Simulation summary

Ga2InAs2Sb in P3m1 | WC | volume per atom: 27 A^3/atom
hafnium zirconium nickel germanide HfZr2Ni4Ge4 in Immm, -1% uniaxial strain parallel to [100] | PBEsol | volume per atom: 15 A^3/atom
La2Fe2CoPtB4 in C222, -0.75% uniaxial strain parallel to [001] | PET-MAD-S 1.6 (machine-learned potential) | volume per atom: 14 A^3/atom
Ni2ZnSn4 intermetallic in R-3m | PBEsol | volume per atom: 19 A^3/atom
CO2-I | LDA | volume per atom: 12 A^3/atom; vs expt.: volume 14.82 Å³/atom (150 K, diffraction)
Li2ZnTi3O8 in P213, -1.6% biaxial strain in the (001) plane | rigid-ion Morse (force field) | volume per atom: 10 A^3/atom
silver indium hydride AgIn2H7 in R-3m | r2SCAN | volume per atom: 11 A^3/atom
bcc Ta | PBEsol | volume per atom: 18 A^3/atom; vs expt.: volume 18.06 Å³/atom (diffraction)
calcium indium arsenide CaIn2As2 in P63/mmc | LDA | volume per atom: 25 A^3/atom
YIn2Ga2Sb5 in Immm | MACE-MPA-0 (machine-learned potential) | volume per atom: 27 A^3/atom
Ag3PSe4 in Pmn21 | r2SCAN | volume per atom: 24 A^3/atom
In3Al4P4As3 in R3m | PBEsol | volume per atom: 24 A^3/atom
RuGa2 intermetallic in Fddd | HSE06 | volume per atom: 14 A^3/atom
Sr2ZnGeN in P21/m | HSE12s | volume per atom: 24 A^3/atom
C3Si in Pmma, ε_biax = +1.5% in the (001) plane | SevenNet-l3i5 (machine-learned potential) (remark: doubtful: it relaxed to a cell whose proportions differ from the given one's by over 8%) | volume per atom: 8 A^3/atom
Sc4TiNi5 in P4/mmm | SG4 | volume per atom: 15 A^3/atom
Y2ScCu9 in R-3m | PBEsol | volume per atom: 15 A^3/atom
YLuAu2In4 intermetallic in Amm2 | HSE06 | volume per atom: 23 A^3/atom
MoPSb in Cmc21 | MACE-MPA-0 (machine-learned potential) | volume per atom: 18 A^3/atom
nickel aluminum selenide Ni5AlSe2 in I4/mmm, ε_biax = +0.75% in the (001) plane | r2SCAN+D3(BJ) | volume per atom: 14 A^3/atom
SnZn3Se3Te in R3m | r2SCAN | volume per atom: 27 A^3/atom
zirconium tungsten selenide ZrW2Se8 in P-3m1 | PET-OMat-S+D3(BJ) (machine-learned potential) | volume per atom: 28 A^3/atom
MgHgGe2P4 in I-4 | SevenNet-0+D3(BJ) (machine-learned potential) | volume per atom: 22 A^3/atom
In5AsSb4 in R3m, +3% biaxial strain in the (0001) plane | PET-MAD-S 1.6 (machine-learned potential) | volume per atom: 35 A^3/atom